Relaxed structures from a DFT study of Pt on Zr's site in HfZrO4 (Cmmm)

They can include metastable forms and reference structures, such as a clean host or a free molecule. Learned potentials proposed many of the starting structures, and made any amorphous part.

A periodic cell (Hf12O48PtZr11, charge +2, atomic moments summing to 1.8 μB), relaxed in HSE06 with forces of up to 0.22 eV/Å left:
72
Lattice="6.855 -6.8707 0 -6.855 -6.8707 0 0 0 -9.7154" pbc="T T T"
O -1.349 -10.294 -9.714
O 1.356 -10.328 -9.713
Hf 0.049 -6.872 -9.704
Hf 6.837 -6.872 -9.707
O -1.349 -3.45 -9.713
O 1.356 -3.416 -9.713
O -4.715 -6.872 -9.613
O -2.155 -6.872 -9.587
O -0.011 -12.424 -8.097
Zr 0.002 -10.307 -8.1
O 3.429 -9.036 -8.099
O -3.426 -8.813 -8.1
O 0.014 -8.191 -8.103
Pt -3.425 -6.872 -8.099
Zr 3.429 -6.872 -8.101
O 0.014 -5.553 -8.103
O -3.426 -4.931 -8.1
O 3.429 -4.708 -8.099
Zr 0.001 -3.437 -8.1
O -0.011 -1.32 -8.097
O -4.697 -6.872 -6.614
O -2.136 -6.872 -6.587
O -1.352 -10.287 -6.486
O 1.352 -10.321 -6.486
Hf 0.021 -6.872 -6.495
O 2.09 -6.872 -6.485
O 4.757 -6.872 -6.481
Hf 6.809 -6.872 -6.496
O -1.352 -3.456 -6.486
O 1.352 -3.423 -6.485
Hf 3.427 -10.288 -6.444
Hf 3.428 -3.456 -6.445
O 0.043 -12.429 -4.881
Zr 0.002 -10.304 -4.862
O -3.428 -8.966 -4.869
O 3.425 -8.999 -4.864
O -0.039 -8.183 -4.869
Zr 3.42 -6.872 -4.852
O -0.039 -5.561 -4.869
O -3.428 -4.779 -4.869
O 3.425 -4.745 -4.864
Zr 0.001 -3.44 -4.862
O 0.044 -1.315 -4.881
Zr -3.387 -6.872 -4.84
O -4.749 -6.872 -3.258
Hf -3.426 -10.289 -3.24
O -1.342 -10.324 -3.242
O 1.345 -10.291 -3.241
O -2.104 -6.872 -3.228
Hf 0.003 -6.872 -3.235
O 2.085 -6.872 -3.236
O 4.773 -6.872 -3.247
Hf -3.426 -3.455 -3.241
O 1.345 -3.453 -3.241
O -1.342 -3.42 -3.242
Hf 0 -0.001 -3.248
O 0.043 -12.431 -1.616
Zr 0.001 -10.31 -1.621
O -3.424 -8.964 -1.614
O 3.433 -8.999 -1.62
O -0.041 -8.185 -1.603
Zr -3.465 -6.872 -1.647
Zr 3.438 -6.872 -1.631
O -0.041 -5.559 -1.603
O -3.424 -4.78 -1.614
O 3.433 -4.746 -1.619
Zr 0.001 -3.434 -1.62
O 0.043 -1.313 -1.616
Hf 3.431 -10.288 -0.04
O 2.101 -6.872 -0.004
O 4.769 -6.872 0.001
Hf 3.431 -3.457 -0.04

A periodic cell (Hf12O48PtZr11, charge +1, atomic moments summing to 0.9 μB), relaxed in HSE06 with forces of up to 0.16 eV/Å left:
72
Lattice="6.855 -6.8707 0 -6.855 -6.8707 0 0 0 -9.7154" pbc="T T T"
O -1.348 -10.288 -9.714
Hf 0.004 -6.872 -9.704
O 2.089 -6.872 -9.713
O 4.769 -6.872 -9.714
O -1.348 -3.456 -9.714
Hf 0.002 -0.001 -9.704
O -4.73 -6.872 -9.641
O -2.124 -6.872 -9.631
O -0.014 -12.419 -8.1
Zr 0.002 -10.307 -8.099
O 3.429 -9.042 -8.099
O -3.425 -8.829 -8.099
O 0.017 -8.195 -8.1
Pt -3.429 -6.872 -8.102
Zr 3.43 -6.872 -8.099
O 0.017 -5.549 -8.1
O -3.425 -4.915 -8.099
O 3.429 -4.702 -8.099
Zr 0.002 -3.436 -8.1
O -0.014 -1.325 -8.1
O -4.726 -6.872 -6.568
O -2.123 -6.872 -6.562
Hf -3.425 -10.301 -6.45
O -1.347 -10.288 -6.484
O 1.351 -10.326 -6.485
Hf 0.002 -6.872 -6.495
O 2.09 -6.872 -6.485
O 4.77 -6.872 -6.485
O -1.347 -3.455 -6.484
Hf -3.425 -3.444 -6.451
O 1.351 -3.418 -6.486
Hf 0.001 -0.001 -6.497
O 0.031 -12.428 -4.871
Zr 0.003 -10.308 -4.861
O -3.428 -8.974 -4.855
O 3.43 -8.997 -4.871
O -0.026 -8.188 -4.87
Zr -3.422 -6.873 -4.866
Zr 3.428 -6.872 -4.862
O -0.026 -5.556 -4.87
O -3.428 -4.771 -4.855
O 3.43 -4.747 -4.87
Zr 0.003 -3.436 -4.861
O 0.031 -1.316 -4.871
Hf -3.426 -10.301 -3.242
O -1.341 -10.325 -3.243
O 1.344 -10.29 -3.241
Hf -6.847 -6.872 -3.243
O -4.752 -6.872 -3.24
O -2.1 -6.872 -3.243
Hf -0.005 -6.872 -3.241
O 2.088 -6.872 -3.241
O 4.771 -6.872 -3.241
O 1.343 -3.454 -3.241
Hf -3.426 -3.444 -3.242
O -1.341 -3.419 -3.243
O 0.028 -12.427 -1.614
Zr 0 -10.308 -1.622
O -3.423 -8.974 -1.628
O 3.428 -8.998 -1.613
O -0.027 -8.188 -1.614
Zr -3.43 -6.872 -1.618
Zr 3.43 -6.872 -1.621
O -0.027 -5.557 -1.613
O -3.423 -4.771 -1.629
O 3.428 -4.747 -1.613
Zr 0 -3.436 -1.622
O 0.029 -1.317 -1.614
Hf -3.427 -10.3 -0.033
O 1.35 -10.326 0
Hf -3.427 -3.444 -0.033
O 1.35 -3.418 0

A periodic cell (Hf12O48PtZr11), relaxed in HSE06 with forces of up to 0.22 eV/Å left:
72
Lattice="6.855 -6.8707 0 -6.855 -6.8707 0 0 0 -9.7154" pbc="T T T"
Hf -6.837 -6.87 -9.704
O -4.742 -6.872 -9.662
O -2.11 -6.874 -9.659
Hf -0.015 -6.87 -9.703
O 2.085 -6.872 -9.714
O 4.773 -6.873 -9.714
O -0.013 -12.418 -8.1
Zr 0.001 -10.307 -8.1
O 3.429 -9.024 -8.099
O -3.425 -8.907 -8.1
O 0.017 -8.196 -8.101
Pt -3.432 -6.87 -8.103
Zr 3.43 -6.873 -8.099
O 0.015 -5.548 -8.101
O -3.424 -4.835 -8.1
O 3.43 -4.721 -8.1
Zr 0.002 -3.435 -8.1
O -0.012 -1.327 -8.1
Hf -3.426 -10.272 -6.483
O -1.339 -10.301 -6.479
O 1.342 -10.313 -6.479
Hf -6.835 -6.87 -6.496
O -4.74 -6.871 -6.538
O -2.113 -6.873 -6.542
Hf -0.014 -6.871 -6.495
O 2.085 -6.871 -6.485
O 4.774 -6.873 -6.484
Hf -3.427 -3.475 -6.481
O -1.339 -3.442 -6.48
O 1.342 -3.432 -6.48
O 0.027 -12.426 -4.867
Zr 0.001 -10.307 -4.864
O -3.427 -8.98 -4.852
O 3.429 -8.995 -4.874
O -0.024 -8.188 -4.867
Zr -3.425 -6.875 -4.882
Zr 3.431 -6.873 -4.867
O -0.025 -5.555 -4.867
O -3.425 -4.765 -4.852
O 3.43 -4.749 -4.875
Zr 0.002 -3.436 -4.864
O 0.027 -1.318 -4.868
O -1.339 -10.323 -3.242
O 1.342 -10.292 -3.242
Hf 3.429 -10.297 -3.242
Hf -6.842 -6.872 -3.242
O -4.758 -6.872 -3.241
O -2.094 -6.872 -3.241
Hf -0.008 -6.872 -3.241
O 2.086 -6.872 -3.242
O 4.773 -6.872 -3.241
O 1.342 -3.453 -3.242
O -1.339 -3.421 -3.241
Hf 3.429 -3.448 -3.241
O 0.026 -12.426 -1.617
Zr 0.002 -10.306 -1.62
O -3.426 -8.98 -1.632
O 3.427 -8.995 -1.61
O -0.022 -8.189 -1.618
Zr -3.426 -6.873 -1.603
Zr 3.429 -6.873 -1.616
O -0.024 -5.555 -1.617
O -3.424 -4.765 -1.632
O 3.428 -4.749 -1.61
Zr 0.002 -3.436 -1.619
O 0.027 -1.318 -1.617
Hf -3.426 -10.27 0
O -1.339 -10.3 -0.006
O 1.342 -10.313 -0.005
Hf -3.427 -3.475 -0.001
O -1.34 -3.441 -0.005
O 1.342 -3.432 -0.005

A periodic cell (Hf12O48PtZr11, charge -1, atomic moments summing to 1 μB), relaxed in HSE06 with forces of up to 0.21 eV/Å left:
72
Lattice="6.855 -6.8707 0 -6.855 -6.8707 0 0 0 -9.7154" pbc="T T T"
O -2.105 -6.873 -9.683
Hf -0.036 -6.872 -9.702
O -0.022 -12.418 -8.117
Zr 0 -10.307 -8.105
O 3.426 -9.014 -8.106
O -3.428 -8.947 -8.106
O 0.023 -8.197 -8.095
Pt -3.429 -6.873 -8.106
Zr 3.427 -6.873 -8.103
O 0.022 -5.547 -8.095
O -3.427 -4.799 -8.106
O 3.427 -4.731 -8.106
Zr 0.001 -3.437 -8.105
O -0.021 -1.326 -8.117
Hf -3.423 -10.264 -6.495
O -1.334 -10.294 -6.479
O 1.343 -10.316 -6.491
Hf -6.817 -6.872 -6.509
O -4.751 -6.871 -6.527
Hf 0.005 -6.871 -6.472
O 2.112 -6.872 -6.486
O 4.783 -6.873 -6.494
Hf -3.423 -3.482 -6.494
O -1.335 -3.449 -6.48
O 1.342 -3.429 -6.491
O -1.978 -6.873 -6.311
O 0.015 -12.423 -4.88
Zr 0.013 -10.304 -4.866
O -3.451 -8.992 -4.857
O 3.43 -8.993 -4.878
Zr -3.406 -6.874 -4.897
Zr 3.44 -6.872 -4.872
O -3.45 -4.753 -4.857
O 3.431 -4.751 -4.878
Zr 0.013 -3.44 -4.867
O 0.016 -1.321 -4.88
O 0.065 -8.205 -4.844
O 0.064 -5.539 -4.844
O -1.342 -10.301 -3.261
Hf -6.841 -6.872 -3.253
O -2.078 -6.873 -3.251
O 4.764 -6.873 -3.253
O -1.342 -3.442 -3.261
O 1.341 -10.313 -3.234
Hf 3.427 -10.298 -3.249
O -4.777 -6.872 -3.244
Hf -0.013 -6.872 -3.24
O 2.09 -6.872 -3.243
O 1.341 -3.432 -3.234
Hf 3.427 -3.448 -3.248
O -0.068 -12.409 -1.651
O -0.067 -1.335 -1.651
Zr -0.015 -10.312 -1.629
O -3.404 -8.993 -1.639
O 3.423 -8.994 -1.619
O -0.016 -8.192 -1.616
Zr -3.447 -6.872 -1.597
Zr 3.417 -6.872 -1.626
O -0.016 -5.552 -1.615
O -3.403 -4.751 -1.639
O 3.424 -4.751 -1.619
Zr -0.016 -3.433 -1.629
O -4.88 -6.871 -0.191
Hf -3.432 -10.263 -0.001
O -1.342 -10.298 -0.004
O 1.334 -10.321 -0.018
O 2.073 -6.872 -0.002
O 4.74 -6.873 -0.009
Hf 6.848 -6.872 -0.023
Hf -3.432 -3.481 0
O -1.343 -3.445 -0.003
O 1.334 -3.423 -0.018

A periodic cell (Hf12O48PtZr11, charge -2), relaxed in HSE06 with forces of up to 0.25 eV/Å left:
72
Lattice="6.855 -6.8707 0 -6.855 -6.8707 0 0 0 -9.7154" pbc="T T T"
O -1.352 -10.288 -9.708
O -2.097 -6.872 -9.688
Hf -0.049 -6.873 -9.713
O -1.352 -3.455 -9.707
O -0.035 -12.418 -8.123
Zr -0.004 -10.306 -8.107
O -3.433 -8.953 -8.109
O 3.422 -9.012 -8.108
O 0.028 -8.197 -8.089
Pt -3.434 -6.873 -8.11
Zr 3.421 -6.873 -8.108
O 0.027 -5.547 -8.089
O -3.433 -4.793 -8.108
O 3.422 -4.733 -8.107
Zr -0.005 -3.439 -8.107
O -0.033 -1.326 -8.124
Hf -3.421 -10.254 -6.501
O -1.332 -10.281 -6.475
O 1.342 -10.328 -6.506
Hf -6.811 -6.872 -6.496
O -4.765 -6.873 -6.524
Hf 0.055 -6.872 -6.469
O 2.143 -6.872 -6.486
O 4.785 -6.873 -6.498
Hf -3.422 -3.49 -6.502
O -1.333 -3.463 -6.475
O 1.342 -3.416 -6.506
O -1.807 -6.872 -5.998
O 0.003 -12.42 -4.881
Zr 0.031 -10.296 -4.865
O -3.479 -9.001 -4.864
O 3.426 -8.997 -4.877
Zr -3.422 -6.872 -4.917
Zr 3.447 -6.872 -4.861
O -3.478 -4.743 -4.864
O 3.427 -4.747 -4.876
Zr 0.031 -3.448 -4.865
O 0.004 -1.324 -4.881
O 0.175 -8.228 -4.82
O 0.174 -5.516 -4.821
O -1.347 -10.263 -3.284
O -4.79 -6.873 -3.271
Hf -0.042 -6.871 -3.256
O 4.752 -6.874 -3.264
O -1.347 -3.478 -3.284
O 1.337 -10.35 -3.215
Hf 3.422 -10.304 -3.248
Hf -6.819 -6.872 -3.241
O -2.073 -6.872 -3.23
O 2.095 -6.872 -3.234
O 1.337 -3.394 -3.215
Hf 3.422 -3.439 -3.249
O -0.187 -12.385 -1.681
O -0.182 -1.359 -1.678
Zr -0.043 -10.317 -1.634
O -3.389 -9 -1.634
O 3.42 -8.996 -1.622
O -0.012 -8.192 -1.617
Zr -3.435 -6.872 -1.578
Zr 3.403 -6.872 -1.639
O -0.012 -5.551 -1.616
O -3.385 -4.743 -1.635
O 3.42 -4.748 -1.623
Zr -0.044 -3.428 -1.635
O -5.063 -6.863 -0.513
Hf -3.444 -10.257 0
O 1.322 -10.336 -0.026
O 2.061 -6.872 -0.002
O 4.705 -6.872 -0.012
Hf 6.789 -6.872 -0.025
Hf -3.444 -3.49 0
O 1.322 -3.409 -0.025

A periodic cell (Hf12O48PtZr11, charge -3, atomic moments summing to 0.9 μB), relaxed in HSE06 with forces of up to 0.14 eV/Å left:
72
Lattice="6.855 -6.8707 0 -6.855 -6.8707 0 0 0 -9.7154" pbc="T T T"
O 1.349 -10.308 -9.7
Hf -3.41 -3.517 -9.664
O 1.362 -3.447 -9.697
O -3.152 -9.138 -8.294
O -0.069 -12.404 -8.108
Zr -0.019 -10.303 -8.108
O 3.44 -8.959 -8.084
O 0.011 -8.2 -8.113
Zr 3.411 -6.882 -8.095
O 0.009 -5.545 -8.085
O 3.421 -4.781 -8.067
O -3.389 -4.65 -8.087
Zr -0.02 -3.447 -8.098
O -0.02 -1.322 -8.075
Pt -3.952 -7.558 -7.42
Hf -0.018 -13.703 -6.474
O -1.335 -10.265 -6.472
O 1.322 -10.304 -6.478
Hf -3.43 -10.163 -6.521
Hf -0.052 -6.891 -6.484
O 2.077 -6.891 -6.473
O 4.757 -6.857 -6.47
Hf -3.44 -3.51 -6.504
O -1.321 -3.422 -6.469
O 1.347 -3.43 -6.496
O -2.021 -6.929 -6.303
O -4.954 -6.326 -6.163
Zr -0.007 -10.309 -4.859
Zr 3.411 -6.863 -4.864
O 0.035 -5.537 -4.86
O 3.438 -4.737 -4.902
Zr 0.006 -3.439 -4.863
O 0.026 -1.322 -4.882
O -0.177 -12.392 -4.802
O -3.406 -8.992 -4.775
O 3.422 -8.969 -4.846
O 0.045 -8.203 -4.837
Zr -3.439 -6.849 -4.833
O -3.297 -4.718 -4.806
O 1.367 -10.35 -3.271
O 2.083 -6.864 -3.252
Hf 3.452 -3.465 -3.261
O 1.356 -3.428 -3.253
O -1.317 -10.274 -3.22
Hf -6.843 -6.874 -3.241
O -4.805 -6.873 -3.22
O -2.068 -6.862 -3.224
Hf -0.034 -6.868 -3.238
O 4.757 -6.918 -3.244
Hf -3.396 -3.423 -3.234
O -1.304 -3.417 -3.229
O 3.444 -4.824 -1.682
O -0.031 -12.418 -1.644
Zr 0.059 -10.309 -1.633
O -3.433 -9.054 -1.625
O 3.424 -8.992 -1.615
O 0.099 -8.21 -1.641
Zr 3.416 -6.932 -1.627
O 0.091 -5.524 -1.648
O -3.441 -4.747 -1.623
Zr 0.047 -3.429 -1.62
O -0.067 -1.338 -1.629
Zr -3.443 -6.91 -1.477
O -1.941 -6.848 -0.236
O -1.292 -10.399 -0.06
O -4.892 -6.918 -0.123
Hf -6.842 -6.863 -0.009
Hf -0.029 -6.859 -0.008
O 2.104 -6.852 -0.003
O 4.745 -6.869 -0.007
Hf 3.466 -3.558 -0.046
O -1.311 -3.438 -0.018

A periodic cell (Hf12O48PtZr11, charge -4), relaxed in HSE06 with forces of up to 0.12 eV/Å left:
72
Lattice="6.855 -6.8707 0 -6.855 -6.8707 0 0 0 -9.7154" pbc="T T T"
O 1.339 -10.323 -9.698
O 2.116 -6.863 -9.702
Hf -3.419 -3.526 -9.665
O 1.343 -3.451 -9.7
O -3.311 -9.097 -8.285
O -0.063 -12.414 -8.115
Zr -0.025 -10.319 -8.099
O 3.446 -8.961 -8.09
O 0.017 -8.205 -8.105
Zr 3.47 -6.875 -8.095
O 0.031 -5.551 -8.101
O 3.443 -4.769 -8.064
O -3.397 -4.651 -8.085
Zr -0.042 -3.452 -8.101
O -0.187 -1.359 -8.149
Pt -4.231 -7.612 -7.374
O 1.312 -10.296 -6.476
O -1.356 -10.238 -6.485
Hf -3.473 -10.118 -6.514
Hf -6.808 -6.899 -6.506
Hf 0.027 -6.885 -6.478
O 2.144 -6.874 -6.477
O 4.794 -6.87 -6.466
Hf -3.448 -3.516 -6.499
O 1.317 -3.493 -6.491
O -1.331 -3.444 -6.458
O -4.967 -6.231 -6.154
O -1.844 -6.752 -6.138
Zr -0.03 -10.326 -4.864
Zr -3.41 -6.861 -4.935
Zr 3.457 -6.848 -4.862
O 3.433 -4.731 -4.886
Zr 0.001 -3.469 -4.859
O 0.04 -1.34 -4.878
O -0.188 -12.4 -4.811
O -3.359 -8.996 -4.754
O 3.431 -8.965 -4.849
O 0.1 -8.224 -4.831
O 0.157 -5.528 -4.809
O -3.317 -4.7 -4.798
O 1.353 -10.354 -3.266
Hf -6.812 -6.87 -3.258
O 2.108 -6.887 -3.252
Hf 3.443 -3.464 -3.252
O -1.321 -10.279 -3.212
O -4.792 -6.868 -3.241
O -2.047 -6.876 -3.227
Hf -0.03 -6.884 -3.246
O 4.771 -6.919 -3.231
Hf -3.41 -3.419 -3.239
O -1.313 -3.438 -3.227
O 1.355 -3.403 -3.245
O -0.051 -12.413 -1.655
O 3.421 -4.816 -1.669
Zr 0.05 -10.316 -1.629
O -3.434 -9.051 -1.62
O 3.425 -8.993 -1.604
O 0.118 -8.222 -1.634
Zr 3.405 -6.93 -1.628
O 0.115 -5.535 -1.65
O -3.446 -4.743 -1.631
Zr 0.039 -3.442 -1.622
O -0.071 -1.348 -1.64
Zr -3.429 -6.909 -1.521
O -1.934 -6.852 -0.253
O -4.901 -6.885 -0.186
O -1.313 -10.362 -0.041
Hf -6.84 -6.878 -0.021
Hf -0.024 -6.868 -0.004
O 4.749 -6.828 -0.034
O -1.324 -3.488 -0.034
Hf 3.449 -3.546 -0.03

A periodic cell (Hf12O48PtZr11, charge +2, atomic moments summing to 1.7 μB), relaxed in DD-RSH-CAM with forces of up to 0.11 eV/Å left:
72
Lattice="6.855 -6.8707 0 -6.855 -6.8707 0 0 0 -9.7154" pbc="T T T"
O 1.368 -10.368 -9.702
O -4.717 -6.904 -9.67
Hf 0.193 -6.883 -9.703
O 2.166 -6.868 -9.709
O -1.377 -3.516 -9.702
Hf 0.018 -0.016 -9.702
O -2.14 -6.905 -9.559
O -0.014 -12.431 -8.105
Zr -0.014 -10.322 -8.095
O 3.451 -9.009 -8.106
O -3.433 -8.916 -8.104
O 0.025 -8.207 -8.123
Pt -3.455 -6.938 -8.095
Zr 3.515 -6.832 -8.074
O 0.008 -5.564 -8.122
O -3.475 -4.952 -8.125
O 3.461 -4.712 -8.099
Zr -0.003 -3.446 -8.093
O -0.022 -1.34 -8.103
O -4.733 -6.905 -6.577
O -2.124 -6.906 -6.577
O 1.371 -10.363 -6.492
Hf -3.425 -10.269 -6.457
O -1.324 -10.282 -6.461
Hf 0.006 -6.888 -6.501
O 2.105 -6.864 -6.508
O -1.372 -3.517 -6.484
O 1.325 -3.449 -6.467
Hf -0.001 -0.013 -6.485
Hf 3.427 -10.18 -6.385
O 4.764 -6.866 -6.443
O 0.032 -12.435 -4.869
Zr 0.011 -10.321 -4.856
O 0.001 -8.197 -4.864
Zr -3.39 -6.856 -4.93
Zr 3.368 -6.798 -4.855
O -0.049 -5.583 -4.866
O -3.431 -4.746 -4.868
O 3.419 -4.718 -4.859
Zr 0.001 -3.46 -4.856
O 0.007 -1.337 -4.866
O -3.43 -8.956 -4.85
O 3.42 -8.954 -4.841
O -2.14 -6.867 -3.257
Hf 6.821 -6.884 -3.258
O -4.778 -6.846 -3.294
O 4.754 -6.819 -3.27
Hf -3.422 -10.27 -3.236
O -1.324 -10.322 -3.244
O 1.348 -10.282 -3.238
Hf -0.03 -6.884 -3.23
O 2.076 -6.799 -3.221
Hf -3.425 -3.472 -3.248
O 1.333 -3.472 -3.237
O -1.342 -3.437 -3.245
O 3.432 -8.956 -1.652
Zr -3.572 -6.854 -1.724
O 0.045 -12.444 -1.608
Zr 0.001 -10.33 -1.616
O -3.419 -8.939 -1.596
O -0.007 -8.201 -1.581
Zr 3.481 -6.801 -1.645
O -0.043 -5.575 -1.581
O -3.42 -4.761 -1.596
O 3.446 -4.726 -1.6
Zr -0.008 -3.452 -1.616
O 0.009 -1.334 -1.612
Hf 3.422 -10.173 -0.096
Hf -3.434 -10.285 -0.007
O -1.329 -10.287 -0.001
O 4.787 -6.876 -0.006
O 1.319 -3.446 0.001

A periodic cell (Hf12O48PtZr11, charge +1, atomic moments summing to 0.8 μB), relaxed in DD-RSH-CAM with forces of up to 0.17 eV/Å left:
72
Lattice="6.855 -6.8707 0 -6.855 -6.8707 0 0 0 -9.7154" pbc="T T T"
Hf 0.005 -13.728 -9.704
O -1.365 -10.233 -9.703
Hf -0.003 -6.856 -9.701
O 2.105 -6.873 -9.712
O 4.753 -6.874 -9.712
O -4.733 -6.827 -9.68
O -2.119 -6.821 -9.679
O 1.37 -3.362 -9.701
O -0.025 -12.403 -8.104
Zr 0.007 -10.296 -8.093
O 3.435 -9.037 -8.107
O -3.422 -8.774 -8.135
O 0.011 -8.189 -8.106
Zr 3.43 -6.919 -8.094
Pt -3.427 -6.809 -8.123
O 0.026 -5.53 -8.104
O -3.426 -4.821 -8.112
O 3.433 -4.716 -8.101
Zr -0.005 -3.424 -8.093
O -0.01 -1.316 -8.105
O -4.728 -6.84 -6.568
O -2.125 -6.837 -6.567
Hf 0.009 -13.73 -6.492
O 1.33 -10.326 -6.464
O -1.368 -10.235 -6.485
Hf -0.008 -6.859 -6.495
O 2.096 -6.881 -6.473
O 4.761 -6.88 -6.471
Hf -3.425 -3.488 -6.467
O -1.324 -3.454 -6.462
O 1.373 -3.364 -6.488
Hf 3.43 -3.557 -6.38
O 0.005 -12.411 -4.862
Zr -0.001 -10.291 -4.855
O -3.427 -9 -4.861
O 3.431 -9.019 -4.87
O -0.03 -8.177 -4.867
Zr -3.429 -6.886 -4.894
Zr 3.427 -6.944 -4.853
O -0.003 -5.542 -4.863
Zr 0.007 -3.421 -4.855
O 0.032 -1.308 -4.865
O -3.427 -4.781 -4.848
O 3.428 -4.786 -4.846
O -4.75 -6.894 -3.261
O -2.104 -6.895 -3.262
Hf -3.425 -10.272 -3.24
O -1.342 -10.335 -3.244
O 1.332 -10.263 -3.247
Hf -6.846 -6.863 -3.238
Hf -0.01 -6.864 -3.239
O 2.088 -6.935 -3.247
O 4.767 -6.933 -3.247
Hf -3.425 -3.458 -3.238
O 1.349 -3.469 -3.244
O -1.324 -3.4 -3.247
O 0.001 -12.407 -1.605
Zr 0.001 -10.29 -1.618
O -3.426 -9.001 -1.612
O 3.429 -9.013 -1.595
O -0.024 -8.182 -1.597
Zr -3.426 -6.885 -1.615
Zr 3.428 -6.943 -1.623
O 0 -5.537 -1.604
O -3.426 -4.78 -1.643
O 3.428 -4.783 -1.632
Zr 0.004 -3.42 -1.618
O 0.026 -1.312 -1.599
Hf 3.43 -3.556 -0.09
O 1.326 -10.33 0
Hf -3.425 -3.489 -0.012
O -1.32 -3.455 -0.001

A periodic cell (Hf12O48PtZr11), relaxed in DD-RSH-CAM with forces of up to 0.12 eV/Å left:
72
Lattice="6.855 -6.8707 0 -6.855 -6.8707 0 0 0 -9.7154" pbc="T T T"
Hf -6.837 -6.871 -9.704
O -4.727 -6.872 -9.683
O -2.124 -6.872 -9.685
Hf -0.015 -6.871 -9.701
O 2.096 -6.872 -9.711
O 4.763 -6.875 -9.711
O -0.009 -12.417 -8.105
Zr 0.001 -10.306 -8.096
O 3.429 -9.017 -8.104
O -3.428 -8.918 -8.116
O 0.011 -8.197 -8.106
Pt -3.423 -6.872 -8.123
Zr 3.43 -6.873 -8.099
O 0.011 -5.546 -8.106
O -3.428 -4.825 -8.116
O 3.43 -4.727 -8.104
Zr 0.001 -3.435 -8.096
O -0.008 -1.327 -8.105
O -4.729 -6.871 -6.566
O -2.123 -6.871 -6.564
Hf -3.426 -10.275 -6.478
O -1.332 -10.298 -6.466
O 1.335 -10.32 -6.466
Hf -6.836 -6.871 -6.489
Hf -0.015 -6.871 -6.49
O 2.092 -6.872 -6.475
O 4.767 -6.874 -6.475
Hf -3.426 -3.471 -6.478
O -1.332 -3.447 -6.466
O 1.335 -3.429 -6.466
O 0.021 -12.424 -4.862
Zr 0.001 -10.307 -4.856
O -3.427 -8.977 -4.855
O 3.428 -8.992 -4.867
O -0.018 -8.19 -4.863
Zr -3.425 -6.873 -4.902
Zr 3.43 -6.873 -4.861
O -0.019 -5.554 -4.863
O -3.427 -4.766 -4.855
O 3.429 -4.752 -4.866
Zr 0.001 -3.437 -4.856
O 0.021 -1.32 -4.862
O -4.751 -6.872 -3.264
O -2.1 -6.873 -3.264
O -1.333 -10.331 -3.243
O 1.336 -10.285 -3.243
Hf 3.429 -10.295 -3.241
Hf -6.845 -6.872 -3.24
Hf -0.006 -6.872 -3.239
O 2.093 -6.872 -3.245
O 4.766 -6.873 -3.245
O 1.337 -3.462 -3.244
O -1.333 -3.414 -3.243
Hf 3.429 -3.45 -3.24
O 0.018 -12.423 -1.606
Zr 0.002 -10.306 -1.613
O -3.427 -8.978 -1.626
O 3.428 -8.989 -1.6
O -0.015 -8.192 -1.606
Zr -3.426 -6.872 -1.619
Zr 3.429 -6.873 -1.612
O -0.016 -5.552 -1.606
O -3.427 -4.765 -1.626
O 3.429 -4.754 -1.6
Zr 0.002 -3.437 -1.613
O 0.018 -1.321 -1.606
Hf -3.426 -10.276 -0.002
O -1.328 -10.298 0.001
O 1.332 -10.318 0.001
Hf -3.426 -3.468 -0.002
O -1.328 -3.445 0.001
O 1.332 -3.428 0.001

A periodic cell (Hf12O48PtZr11, charge -1, atomic moments summing to 1 μB), relaxed in DD-RSH-CAM with forces of up to 0.14 eV/Å left:
72
Lattice="6.855 -6.8707 0 -6.855 -6.8707 0 0 0 -9.7154" pbc="T T T"
O -2.131 -6.872 -9.704
Hf -0.046 -6.872 -9.703
O 2.072 -6.873 -9.713
O -0.014 -12.415 -8.123
Zr -0.002 -10.307 -8.104
O -3.427 -8.951 -8.116
O 3.427 -9.007 -8.11
O 0.011 -8.199 -8.104
Pt -3.429 -6.871 -8.115
Zr 3.427 -6.873 -8.108
O 0.012 -5.544 -8.105
O -3.427 -4.791 -8.116
O 3.428 -4.736 -8.11
Zr -0.002 -3.436 -8.104
O -0.013 -1.329 -8.123
Hf -3.423 -10.268 -6.489
O -1.328 -10.289 -6.469
O 1.336 -10.322 -6.481
Hf -6.811 -6.872 -6.509
O -4.729 -6.871 -6.533
Hf 0.021 -6.871 -6.47
O 2.135 -6.872 -6.473
O 4.783 -6.874 -6.49
Hf -3.423 -3.477 -6.488
O -1.328 -3.456 -6.469
O 1.336 -3.425 -6.481
O -1.953 -6.871 -6.317
O 0.01 -12.419 -4.879
Zr 0.011 -10.301 -4.861
O -3.436 -8.988 -4.86
O 3.431 -8.991 -4.867
Zr -3.383 -6.873 -4.906
Zr 3.453 -6.873 -4.865
O -3.435 -4.756 -4.859
O 3.432 -4.754 -4.867
Zr 0.011 -3.443 -4.861
O 0.01 -1.325 -4.879
O 0.044 -8.203 -4.844
O 0.045 -5.541 -4.844
O -1.333 -10.297 -3.259
Hf -6.839 -6.872 -3.264
O -4.77 -6.873 -3.271
O -2.084 -6.874 -3.254
O 2.097 -6.873 -3.255
O -1.333 -3.448 -3.259
O 1.335 -10.315 -3.24
Hf 3.428 -10.299 -3.246
Hf -0.014 -6.872 -3.24
O 4.756 -6.874 -3.249
O 1.334 -3.433 -3.24
Hf 3.428 -3.446 -3.247
O -0.045 -12.412 -1.659
O -0.043 -1.333 -1.659
Zr -0.01 -10.314 -1.622
O -3.422 -8.989 -1.631
O 3.424 -8.989 -1.611
O -0.009 -8.197 -1.605
Zr -3.472 -6.872 -1.604
Zr 3.402 -6.872 -1.621
O -0.009 -5.547 -1.605
O -3.422 -4.754 -1.631
O 3.424 -4.755 -1.611
Zr -0.01 -3.43 -1.622
O -4.905 -6.871 -0.2
Hf -3.433 -10.269 -0.001
O -1.334 -10.296 -0.003
O 1.324 -10.33 -0.007
O 4.72 -6.872 -0.012
Hf 6.833 -6.872 -0.026
Hf -3.434 -3.474 -0.001
O -1.334 -3.447 -0.003
O 1.324 -3.415 -0.007
